| Formula | Space group | System | Functional | Mean atomic volume [Å^3/atom] | experiment |
|---|---|---|---|---|---|
| orthorhombic TaNb5As2P4 | Imm2 | -1% biaxial strain in the (001) plane | DFT-PBEsol | 16 | - |
| cubic helium | Pm-3n | - | DFT (LDA) | 11 | - |
| CaAgRhH6 | F-43m | +0.75% uniaxial strain along [001] | DFT (LDA) | 9 | - |
| cubic TiRuCoGa | F-43m | at 8 GPa | DFT-PBEsol | 12 | - |
| tetragonal NaIn3As2Te2 | P-4m2 | - | DFT-PBEsol | 33 | - |
| rhombohedral AgSb3 | R-3m | - | OFR2 | 26 | - |
| chalcopyrite zinc silicon nitride | - | +1.2% biaxial strain in the (001) plane | PET-OMAD-S (machine-learned potential) | 10 | - |
| orthorhombic MgZn3S3Se | Amm2 | - | DFT-PBEsol | 21 | - |
| tetragonal Ca2SiTe4 | I-42m | - | GAM | 45 | - |
| PtNi4 | I4/m | - | DFT-PBEsol | 11 | - |
| Ti2ZnSn | C2/m | - | DFT-HSE06 | 17 | - |
| B2 ScIr | - | - | DFT-PBEsol | 16 | volume = 16.48 Å³/atom (diffraction) |